First-principles data

r²SCAN+rVV10 gives KTaNbO$_5$ (Amm2, No. 38) a least plasma energy over polarisations of 3.09 eV, a share of sunlight that a flat surface absorbs of 58 %, a plasmonic quality −ε1/ε2 at 633 nm of 0.00 and a reflectance at 633 nm of 31 %.

PBEsol with independent particles and PBEsol's gap predicts that In$_2$TeSe$_2$ (I4$_1$md, No. 109) (gap: own, wavelength: 589, thickness: 500) has an electronic permittivity by independent particles of 7.83.

r²SCAN+rVV10 gives CaMgCu (Pnma, No. 62) a formation energy of -0.09 eV per atom.

r²SCAN predicts that BaB$_5$C (P4mm, No. 99) has a density of 4.66 g/cm³, an energy above competing phases of 150 meV/atom, a cohesive energy of 6.10 eV/atom and a states at Fermi level of 0.11 per eV per atom.

r²SCAN predicts that YAlSi (I4$_1$md, No. 109) has a density of 3.93 g/cm³, an energy above competing phases of -11 meV/atom, a cohesive energy of 4.80 eV/atom and a states at Fermi level of 0.07 per eV per atom.

HSE gives LuTiNbO$_6$ (R3, No. 146) (remark: without LO-TO splitting) a highest zone-center phonon of 890 cm⁻¹.

r²SCAN predicts that CsCuO (Cmcm) has a volume of 26.1 Å³ per atom. Measurements on it find a volume of 25.60 Å³/atom (diffraction).

r²SCAN, from the optical spectrum gives ScAl2B6 (P6/mmm) a plasma energy of the free electrons of 5.76 eV.

r²SCAN predicts that LiAlS2 (R-3m) has a density of 2.55 g/cm³ and an energy above competing phases of 73 meV/atom.

r²SCAN predicts that Hf3Mo3Ge2As (P-62m) (remark: the magnetic order is undecided) has a largest atomic moment of 0.20 μB, a magnetisation of 0.06 T, a size of the spin polarisation at Fermi level of 33 % and a lead of parallel spins over the best other order of 1.2 meV per magnetic atom.

r²SCAN+rVV10, from the optical spectrum gives MgPtBi (F-43m, No. 216) a plasma energy of the free electrons of 5.92 eV.

r²SCAN predicts that TbTl (P4/mmm, No. 123) (remark: 4f moments left out; the magnetic order is undecided) has a magnetic moment of 0.12 μB per atom.

r²SCAN, with a core hole predicts that Al$_2$ZrTe$_4$Cl$_2$ (P-3m1, No. 164) (element: Te) has a mean Te 3d5/2 binding energy with a core hole of 572.60 eV and a range of the Te 3d5/2 binding energies over the sites of 0.69 eV.

vdW-DF3-opt2 predicts that rhombohedral YOCl has a formation energy of -3.36 eV per atom. In experiments on YOCl (P4/nmm), the formation enthalpy is -1005 kJ/mol (powder, 298 K, solution calorimetry in 4 N HCl).

HSE gives Na2CdGeO4 (Pc) a calculated band gap of 3.88 eV.

r²SCAN predicts that NaLaS$_2$ (I4$_1$/amd, No. 141) has an electronic permittivity by r2SCAN of 4.96.

r²SCAN gives ThP$_2$ (I4mm, No. 107) a magnetic moment of 0.00 μB per atom.

the Bethe-Salpeter equation for an X-ray absorption spectrum (on r²SCAN's bands) predicts that BeNF7 (R3m) has a cross-section at the first peak of the Be K edge by the Bethe-Salpeter equation of 6.300 Mb.

linear response in PBEsol gives MgAl$_2$ (Immm, No. 71) an electron-phonon coupling λ of 0.49.

r²SCAN gives a (110)-oriented surface of cubic ZnSe an ionization energy of 5.95 eV. In experiments on the (110) surface of ZnSe (F-43m), the ionisation energy is 6.82 eV ((110) face).

PBEsol with the coupling to phonons gives CaZnB$_2$ (R3m, No. 160) a Sommerfeld coefficient γ of 5.34 mJ/(mol K²).

r²SCAN, harmonic predicts that double perovskite Ba$_2$ScSbO$_6$ (element: Sb) has a lowest optical phonon at Γ (negative if imaginary) by r2SCAN of 120 cm⁻¹, a highest phonon at Γ without the LO shift by r2SCAN of 748 cm⁻¹, a lowest phonon among the waves that double the cell (negative if imaginary) by r2SCAN of 96 cm⁻¹, a most imaginary phonon (negative, or 0 if there is none) by r2SCAN of 0 cm⁻¹, a top of the phonon spectrum by r2SCAN of 748 cm⁻¹ and a mean phonon frequency by r2SCAN of 312 cm⁻¹.

rev-vdW-DF2 predicts that TlIrBr$_6$ (R-3m, No. 166) has a formation energy of -0.31 eV per atom.

r²SCAN gives CaAuBi (F-43m) a density of 8.98 g/cm³, an energy above competing phases of -100 meV/atom and a states at Fermi level of 0.09 per eV per atom.

HSE gives SrTa2O6 (P-31m) a calculated least direct gap of 6.06 eV. Experiment gives SrTa2O6 (orthorhombic, Pnma) a band gap of 4.4 eV.

r²SCAN gives 2H-LiNbSe$_2$ a volume of 18.3 Å³ per atom.

phonons at Γ and the response to a field (r²SCAN+rVV10) predicts that BaCdAsI (P-3m1, No. 164) (temperature: 300, bands: hse06, carriers: electrons, doping: 19) has a static permittivity, as AMSET was given it of 11.1 and a polar phonon's effective energy of 20 meV.

r²SCAN gives La3Ir4Ga4 (I-43m) a magnetic moment of 0.00 μB per atom.

isotropic Eliashberg theory in r²SCAN predicts that Sc$_2$RuIr (Fm-3m, No. 225) has a superconducting temperature by isotropic Eliashberg theory in r2SCAN of 0.0 K.

HSE predicts that Cs$_2$AuCdSb (P6$_3$/mmc, No. 194) has a calculated band gap of 0.70 eV.

HSE gives CaCdB$_8$O$_{14}$ (Pm, No. 6) a calculated band gap of 5.29 eV.

r²SCAN gives KY(CO3)2 (P312) (remark: without LO-TO splitting) a highest zone-center phonon of 1437 cm⁻¹.